First-principles data

1. monoclinic Mg2Pd2In3 (C2/m, #12): MACE-MPA-0 (machine-learned potential) lowest Γ-point phonon frequency excluding acoustic modes (imaginary reported as negative) 38.06 cm-1
2. tetragonal Ti3Nb2Ru5 (P4/mmm, #123), (101)-oriented surface, 6.0 Å film: DFT (PBEsol) work function 4.09 eV
3. tetragonal CsMg4P2As (P4/mmm, #123), germanium at the arsenic position (Ge_As), 1 in 4: r2SCAN meta-GGA net spin magnetisation per cell 0.999 Bohr magnetons, highest spin magnetic moment among all atomic sites 0.167 Bohr magnetons
4. tetragonal Zr4FeGa (P4/mcc, #124), (110)-oriented surface, 9.1 Å film: HSE06 hybrid DFT work function 3.06 eV
5. V8Zn (I4/mmm): MS1 near-Fermi-level density of states (DOS, window half-width ≈ 0.4 eV) 1.212 states/eV per atom
6. B4 magnesium selenide, bismuth at the magnesium position (Bi_Mg), 1 in 24: DFT-LDA (remark: doubtful: it includes the strain energy of another functional's geometry) substitutional energy 3.76 eV
7. HfZrS2Se2 (Cm), sheet, 1 layer: rVV10 enthalpy of formation -1.40 eV per atom
8. tetragonal Ba2Au4In3Sb (P-4m2, #115), neutral missing gold atom (v_Au) (site 1 of 3), 30-atom cell, from the pure elements: PET-OMAD-S (machine-learned potential) energy of formation 0.79 eV
9. monoclinic CuAl7 (Cm, #8), indium at the aluminum position (In_Al) (next to 8 Al and 4 Cu), 1 in 42: HSE06 hybrid DFT substitutional energy 0.59 eV
10. cubic MgTi3C (Pm-3m, #221), neutral antisite magnesium on the titanium sublattice (Mg_Ti), 40-atom cell: r²SCAN+D3(BJ)-ATM near-Fermi-level density of states (DOS, window half-width ≈ 0.4 eV) 0.583 states/eV per atom
11. orthorhombic CdHgSSe (Pmn2_1, #31): DFT-LDA (remark: doubtful: it includes the strain energy of another functional's geometry) enthalpy of formation -0.38 eV per atom
12. triclinic C3NH5Br (P-1, #2): r²SCAN+rVV10 (remark: doubtful) harmonic average of the effective mass of holes over crystal directions 2.364 m_e
13. tetragonal ordered InP0.5As0.5 (P4/mmm, #123), (110)-oriented surface, 11.1 Å film: PBEsol+D3(BJ) work function 4.68 eV
14. cubic TaMnRuGa (F-43m, #216), neutral antisite manganese on the ruthenium sublattice (Mn_Ru), 32-atom cell: DFT (PBEsol) average displacement of first-nearest-neighbor atoms away from the defect site -0.038 angstrom, maximum atomic displacement in the host lattice 0.043 angstrom
15. cubic PdBiSe (P2_13, #198): r2SCAN meta-GGA lattice parameter a 6.497 angstrom, density 9.550 g/cm^3, avg. NN distance rNN 2.681 angstrom, shortest interatomic distance 2.646 angstrom [experiment: a = 6.432 Å, density 9.86 g/cm³ (padmaite, calculated from X-ray cell)]
16. B2 WMo (Pm-3m), neutral Mo-on-W antisite, 32-atom cell: r²SCAN-L near-Fermi-level density of states (DOS, window half-width ≈ 0.4 eV) 0.536 states/eV per atom